Calculations on Ag9In5 (P3m1) with DFT-PBEsol yield a density of states within about 0.4 eV of the Fermi level of 0.353 states/eV per atom.

Calculations on TiWIr3Ni3 (Pmm2) with DFT-PBE yield a density of states within about 0.2 eV of the Fermi level of 0.576 states/eV per atom.

Calculations on Ti3VSi4 (Pmmm) (+2.4% strain along the [100] axis, no transverse cell relaxation) with PET-OMat-S (machine-learned potential) yield an energy relative to the unstrained cell of 5.752 meV/atom and a uniaxial stress, positive in tension of 5.122 GPa.

With r2SCAN+D3(BJ), we obtain for Mo2SSe2Te (Pm) (-1% uniaxial strain along [010]) a volume of 20.9 Å³ per atom.

With DFT (LDA), we obtain for SnPtS2Se2 (Pm) a formation energy of -0.46 eV per atom.

Calculations on ZrSnSe4 (P2/m) ((100) biaxial strain, ε = +1.5%) with PBE+D3(BJ) yield a longest distance from Se to its first shell of neighbours of 2.816 Å and a strain normal to the (100) plane of -1.398 %.

With DFT-PBEsol, we obtain for Y2ScInN4 (P2/m) ((001) biaxial strain, ε = -2.4%) a hole mass (harmonic mean over directions) of 0.435 m_e, an energy relative to the unstrained cell of 19.99 meV/atom and a mean in-plane stress, positive in tension of -10.38 GPa.

With DFT-PBEsol, we obtain for AgGaSeTe (P4mm) a density of states within about 0.2 eV of the Fermi level of 0.543 states/eV per atom and a mean Fermi velocity of 5.569 10⁵ m/s.

Calculations on antifluorite Li2Se with PET-OMAD-S+D3(BJ) (machine-learned potential) yield a volume of 16.4 Å³ per atom. In experiments on Li2Se (Fm-3m), the volume is 18.05 Å³/atom (diffraction).

With DFT-PBE, we obtain for MgCuPI (P4/mmm) a density of states within about 0.2 eV of the Fermi level of 0.617 states/eV per atom and a mean Fermi velocity of 4.203 10⁵ m/s.

Calculations on Ge2O3H2 (R-3) with r2SCAN+D3(BJ) yield a lattice constant a of 8.999 Å, a lattice constant c of 15.51 Å, a density of 3.578 g/cm³, a mean distance to the nearest neighbour of 1.611 Å, a shortest distance from Ge to its first shell of neighbours of 1.492 Å and a longest distance from Ge to its first shell of neighbours of 1.509 Å.

With DFT-PBEsol, we obtain for YAl2 (Fd-3m) (at 2 GPa) a density of states within about 0.2 eV of the Fermi level of 0.621 states/eV per atom.

With DFT-PBEsol, we obtain for Co2IrPd2Si5 (P4mm) (at 6 GPa) a density of states within about 0.2 eV of the Fermi level of 0.555 states/eV per atom.

With DFT (LDA), we obtain for cubic CaTiO3 (remark: doubtful) a hole mass (harmonic mean over directions) of 1.255 m_e.

Calculations on PbCdSSe (P4/mmm) with SCAN yield a density of states within about 0.2 eV of the Fermi level of 0.114 states/eV per atom.

With PET-MAD-S 1.6 (machine-learned potential), we obtain for SnPb5C4Ge2 (P3m1) (remark: without LO-TO splitting) a highest zone-center phonon of 591 cm⁻¹.

Calculations on ordered Sc0.5Al0.5N (P3m1) ([11-20] axis strained uniaxially by -1.2%) with DFT-PBEsol yield a lowest optical phonon at the zone centre (negative if imaginary) of 201.1 cm⁻¹, a mean electronic relative permittivity of 5.928 and a long-wavelength refractive index (mean over directions) of 2.435.

Calculations on NaScO2 (R-3m) (with the lattice vectors of NaLuO2) with DFT-PBE yield a theoretical smallest direct gap of 4.054 eV.

Calculations on Sc2GaAlS6 (Cm) with DFT (LDA) yield a theoretical smallest direct gap of 0.722 eV.

Calculations on HgZn3S2Se2 (P3m1) with Stillinger-Weber (force field) yield a bulk modulus of 73 GPa.

Calculations on face-centered cubic Au with revTPSS yield a volume of 17.0 Å³ per atom. In experiments on Au (Fm-3m), the volume is 16.96 Å³/atom (diffraction).

Calculations on GaAlAsSb (R3m) ((0001) biaxial strain, ε = -1.5%) with DFT-PBEsol yield an energy relative to the unstrained cell of 5.229 meV/atom and a mean in-plane stress, positive in tension of -2.158 GPa.

Calculations on Ge2As2STe4 (Cm) (with the lattice vectors of Ge2In2STe4) with DFT-r2SCAN yield a mean distance to the nearest neighbour of 2.608 Å and a mean distance from the As site to its 6 nearest neighbours of 2.956 Å.

Calculations on rock salt LiCl with DFT-PBE yield a volume of 17.1 Å³ per atom. In the lab, it shows a volume of 17.00 Å³/atom (diffraction).

Calculations on TiSiO4 (F-43m) (at 2 GPa) with DFT-r2SCAN (remark: doubtful) yield a hole mass (harmonic mean over directions) of 1.655 m_e.

With r2SCAN+rVV10, we obtain for Sn2GeSi (P-4m2) an elastic Debye temperature of 303.5 K.

With PET-OMAD-S (machine-learned potential), we obtain for Hf2ZrCN2 (C2) (Imm2 atomic arrangement) an energy relative to the C2 order of 0.137 meV/atom.

With DFT-PBEsol, we obtain for Ga3Al3N4P2 (Cm) (-1.2% biaxial strain in the (001) plane) a lattice constant a of 12.13 Å, a lattice constant b of 3.323 Å, a lattice constant c of 8.205 Å, a density of 4.257 g/cm³, a mean distance to the nearest neighbour of 1.987 Å and a shortest distance from Al to its first shell of neighbours of 1.875 Å.

With DFT-r2SCAN, we obtain for Cs2ClBr (R-3m) (remark: without LO-TO splitting) a highest zone-center phonon of 114 cm⁻¹.

Calculations on MgSn5O6 (P4mm) ((001) biaxial strain, ε = -1.2%) with MACE-MPA-0+D3(BJ) (machine-learned potential) yield a volume of 17.7 Å³ per atom.

With DFT-PBEsol, we obtain for SnSi3C2Ge2 (Pmm2) ((100) biaxial strain, ε = +1.2%) a volume of 16.6 Å³ per atom.

With GFN1-xTB (tight binding), we obtain for MoSSe (P-3m1) (-4.5% biaxial strain parallel to (0001), zero out-of-plane strain) (remark: doubtful: it relaxed to a cell whose proportions differ from the given one's by over 8%) an energy relative to the unstrained cell of 44.79 meV/atom and a mean in-plane stress, positive in tension of -9.091 GPa.